First-principles data

- β-P4S5: r2SCAN+D4 average volume per atom 23.2 Å³/atom; vs experiment: volume 23.20 Å³/atom (diffraction)
- ThHfO4 (I4_1/amd, no. 141): r2SCAN average volume per atom 16.1 Å³/atom
- MnO(SeO3) (P2_1/m, no. 11): r2SCAN average volume per atom 12.3 Å³/atom; vs experiment: MnO(SeO3) (Pnma): volume 13.39 Å³/atom (diffraction)
- Tl4Cu3F12 (R-3): r2SCAN average volume per atom 15.4 Å³/atom